We ran PBE on a sulfur atom occupying a fluorine lattice site (SF) (site 2 of 3) in Li6F5Cl (space group P2/m) (sublattice concentration 1/10) (remark: doubtful) and found that its cell parameter along the c axis is 7.949 Å.

We ran PBEsol on a zinc atom occupying an iron lattice site (ZnFe) in lithium iron dioxide (LiFeO2) (space group I41/amd) (sublattice concentration 1/8) (remark: doubtful) and found that its cell parameter along the c axis is 8.170 Å.

We ran r²SCAN on La substituting for Ca in CaFCl (space group P63/mmc) (1 in 8) (remark: doubtful) and found that its cell parameter along the c axis is 8.253 Å, its mean dopant-site bond length (CN = 3) is 2.403 Å and its relative variation of the volume per atom is 2.271 %.

When Li4RhH4 (space group I4/m) is calculated with PBEsol (remark: doubtful), the cell parameter along the c axis is 4.034 Å. As measured, Li4RhH4 (I4/m) has c = 4.09 Å (single crystal, single-crystal X-ray precession photographs).

We ran PBE on a germanium atom occupying an arsenic lattice site (GeAs) (next to 3 Bi) in Bi3As5 (space group R3m) (10% Ge substitution) (remark: doubtful: differences from other cells or methods may come from unequal k-meshes, smearings or other settings) and found that its cell parameter along the c axis is 11.37 Å, its mean dopant-site bond length (CN = 3) is 2.818 Å and its relative variation of the volume per atom is -0.188 %.

We ran PBE on Cs2AgAuI3Cl3 (space group Fmm2) (remark: doubtful) and found that its cell parameter along the c axis is 11.23 Å and its average distance from Au to its 2 nearest neighbors is 2.337 Å.

When a germanium atom occupying a phosphorus lattice site (GeP) in ordered In0.5Al0.5P (space group P-4m2) (25% Ge substitution) is calculated with PBE, the cell parameter along the c axis is 6.028 Å, the mean dopant-site bond length (CN = 4) is 2.585 Å and the relative variation of the volume per atom is 3.558 %.

We ran PBE on a lithium atom occupying a beryllium lattice site (LiBe) in quartz-type beryllium difluoride (space group P3121) (11.1% Li substitution) and found that its cell parameter along the c axis is 5.324 Å, its mean dopant-site bond length (CN = 4) is 1.855 Å and its relative variation of the volume per atom is 8.461 %.

When CaPdF6 (space group R-3) is calculated with PBEsol, the cell parameter along the c axis is 14.55 Å. Measurements on it find a = 5.19, c = 14.59 Å (LiSbF6 type).

When NaGa4 (space group I4/mmm) is calculated with PBEsol (remark: doubtful), the cell parameter along the c axis is 11.21 Å. When NaGa4 (I4/mmm) is measured, a = 4.226, c = 11.263 Å.

When 1T-PtSe2 (space group P-3m1) is calculated with r2SCAN+D3(BJ) (remark: doubtful), the cell parameter along the c axis is 5.204 Å. In the lab, PtSe2 (P-3m1) shows a = 3.732, c = 5.072 Å (CdI2 type).

We ran PBE+D3(BJ) on elemental sulfur (S) (space group P3121) and found that its cell parameter along the c axis is 4.411 Å, its ρ is 2.233 g/cc, its mean distance to the closest neighbouring atom is 2.077 Å and its average distance from S to its 2 nearest neighbors is 2.077 Å. Experimentally, S (S8 molecular solid, Fddd) has a density of 2.07 g/cm³ (298 K).

We ran PBE on a boron atom occupying a silicon lattice site (BSi) (site 2 of 2) in ordered Sn0.5Si0.5C (space group P3m1) (25% B substitution) and found that its cell parameter along the c axis is 10.97 Å, its mean dopant-site bond length (CN = 4) is 2.001 Å and its relative variation of the volume per atom is -1.974 %.

When a substitutional antimony impurity (SbSe) in trigonal elemental selenium (space group P3221) (doped with 5.56% antimony and biaxially strained by +1.6% in the (0001) plane) is calculated with PBEsol, the cell parameter along the c axis is 5.078 Å, the mean dopant-site bond length (CN = 2) is 2.657 Å and the relative variation of the volume per atom is 0.124 %.

When a silicon atom occupying an indium lattice site (SiIn) in ordered In0.25Ga0.75Se (space group P3m1) (sublattice concentration 1/4) is calculated with r2SCAN+D3(BJ) (remark: doubtful), the cell parameter along the c axis is 16.15 Å and the relative variation of the volume per atom is -1.156 %.

We ran PBE on a tin atom occupying an indium lattice site (SnIn) in ordered InP0.5Sb0.5 (space group P-4m2) (25% Sn substitution) and found that its cell parameter along the c axis is 6.182 Å, its mean dopant-site bond length (CN = 4) is 2.774 Å and its relative variation of the volume per atom is 1.992 %.

We ran PBEsol on Ge substituting for As in CdAs2 (space group I4122) (under +1% of biaxial strain in the (001) plane, 25% Ge) and found that its cell parameter along the c axis is 4.607 Å, its mean dopant-site bond length (CN = 4) is 2.574 Å and its relative variation of the volume per atom is -0.918 %.

When a cadmium atom occupying an aluminum lattice site (CdAl) (next to 2 Cu and 5 Pt) in Pt3CuAl4 (space group R3) (25% Cd substitution) is calculated with PBE, the cell parameter along the c axis is 8.562 Å, the mean dopant-site bond length (CN = 7) is 2.747 Å and the relative variation of the volume per atom is 5.915 %.

When an arsenic atom occupying an oxygen lattice site (AsO) (site 3 of 3) in MgPb2O3 (space group P4mm) (8.33% As substitution) is calculated with rev-vdW-DF2, the cell parameter along the c axis is 14.20 Å, the mean dopant-site bond length (CN = 2) is 2.601 Å and the relative variation of the volume per atom is 5.564 %.

We ran r²SCAN on NbVMoO8 (space group Cm) (remark: doubtful: two programs disagree under PBEsol) and found that its cell parameter along the c axis is 3.962 Å.

We ran PBE on Y2LuScO6 (space group R3) (remark: doubtful) and found that its cell parameter along the c axis is 14.78 Å and its average distance from Lu to its 6 nearest neighbors is 2.228 Å.

We ran PBE on a barium atom occupying a potassium lattice site (BaK) in bütschliite K2CaC2O6 (sublattice concentration 1/8) (remark: doubtful) and found that its cell parameter along the c axis is 18.70 Å.

We ran PBEsol on L10 AuCu and found that its cell parameter along the c axis is 3.550 Å. Experiment gives it a = 2.8, c = 3.67 Å (X-ray diffraction).

When a gold atom occupying a copper lattice site (AuCu) in CuSnO2 (space group P4mm) (sublattice concentration 1/8) is calculated with PBE+D3(BJ) (remark: doubtful), the cell parameter along the c axis is 4.083 Å.